PBE+D3(BJ) predicts that a nanosheet of ZrSSe in P-3m1, no. 164 (4 layers) has an ionization potential (IP) of 5.96 eV. revPBE+D3(BJ) gives the (11-20) facet of MgZnSSe in P3m1, no. 156 (10.1 Å film) an ionization potential (IP) of 5.96 eV. r²SCAN+D4 predicts that the (11-20) facet of Ga3AsSb2 in P3m1, no. 156 (4.3 Å film) has an ionization potential (IP) of 5.19 eV. LDA gives a film, in (001) orientation, of NaCl (about 14 Å thick) an ionization potential (IP) of 6.55 eV. PBEsol gives the (11-20) facet of Cd2PCl in R3m, no. 160 (4.3 Å film) an ionization potential (IP) of 5.74 eV. revPBE predicts that the (110) facet of hafnon (HfSiO4) (9.3 Å film) has an ionization potential (IP) of 7.63 eV. PBE gives the (110) facet of Sc3In2N5 in C2/m, no. 12 (9.1 Å film) an ionization potential (IP) of 3.97 eV. HSE06 gives Va_Te⁰ (site 3 of 6) in a sheet of ScBiSb2Te6 (20-atom cell) (remark: doubtful) an ionization potential (IP) of 4.92 eV. HSE06@PBE predicts that the (010) facet of MgSnO2 in P2_1/m, no. 11 (7.1 Å film) has an ionization potential (IP) of 5.33 eV. PBE gives the (11-20) facet of wurtzite BN (6.4 Å film) an ionization potential (IP) of 6.48 eV. PBE gives the (100) surface of Ge in I4/mmm (10.3 Å film, hydrogen-capped) an ionization potential (IP) of 4.47 eV. LDA gives a nanosheet of alpha-SnO in P4/nmm, no. 129 (1 layer) an ionization potential (IP) of 5.45 eV. In the lab, SnO (P4/nmm) shows an ionisation energy of 4.65 eV (film, p-type, measured in air, photoelectron spectroscopy in air). LDA gives the (10-10) facet of SnGe3 in P-3m1, no. 164 (3.6 Å film, hydrogen-capped) an ionization potential (IP) of 4.54 eV. r²SCAN+rVV10 gives a nanosheet of 3R-WS2 in R3m, no. 160 (1 layer) an ionization potential (IP) of 5.89 eV. Measurements on WS2 (R3m) find an ionisation energy of 5.74 eV (film, 1 layer). PBE0@PBE gives a nanosheet of WMoTe4 in Cm, no. 8 (1 layer) an ionization potential (IP) of 5.28 eV. PBE predicts that the (11-20) surface of TiSiC2 in P3m1 (9.7 Å film) has an ionization potential (IP) of 4.22 eV. r²SCAN+rVV10 predicts that a neutral Se vacancy in a sheet of InGaSeTe (36-atom cell) (remark: doubtful) has an ionization potential (IP) of 5.16 eV. HSE03 predicts that a nanosheet of Al2TeSe in R3m, no. 160 (3 layers) (remark: doubtful) has an ionization potential (IP) of 5.10 eV. PBE predicts that a nanosheet of MgSbS3 has an ionization potential (IP) of 6.36 eV. PBE predicts that the (010) facet of orthorhombic FeS2 (5.4 Å film) (remark: doubtful) has an ionization potential (IP) of 5.14 eV. LDA gives a nanosheet of Janus PtSSe in P3m1, no. 156 (2 layers) (remark: doubtful) an ionization potential (IP) of 5.86 eV. HSE06 predicts that the (010) facet of InAl3AsBi3 in Cm, no. 8 (8.9 Å film) has an ionization potential (IP) of 4.81 eV. PBEsol gives the (100) facet of Pb3STe2 in I4/mmm, no. 139 (11.1 Å film) an ionization potential (IP) of 4.47 eV. r²SCAN gives a sheet of Bi4Te3S3 an ionization potential (IP) of 5.77 eV. PBE0@PBE predicts that a nanosheet of Pb3SnI8 in P2/m, no. 10 (1 layer) (remark: doubtful: the step to a band edge, which was taken from another method's bands, may not hold here) has an ionization potential (IP) of 6.79 eV. PBE gives the (111) facet of cubic Na2S (15.1 Å film) an ionization potential (IP) of 4.00 eV. PBE gives the (11-20) facet of MgZn4S4Se in R3m, no. 160 (7.8 Å film) an ionization potential (IP) of 6.16 eV. LDA predicts that the (010) surface of Al4PAsSb2 in Cm (4.1 Å film) has an ionization potential (IP) of 5.53 eV. PBEsol+D3 gives the (100) facet of In4GaAs5 in Imm2, no. 44 (8.6 Å film) an ionization potential (IP) of 4.88 eV. r²SCAN+D3(BJ)-ATM gives the (001) facet of YSc2N3 in Cmcm, no. 63 (7.0 Å film) an ionization potential (IP) of 3.36 eV. PBE+D3(BJ) predicts that a nanosheet of In2SeS in R3m, no. 160 (2 layers) (remark: doubtful) has an ionization potential (IP) of 6.04 eV. PBEsol predicts that the (010) surface of SnGe3Te4 in Cm (4.2 Å film) has an ionization potential (IP) of 4.40 eV.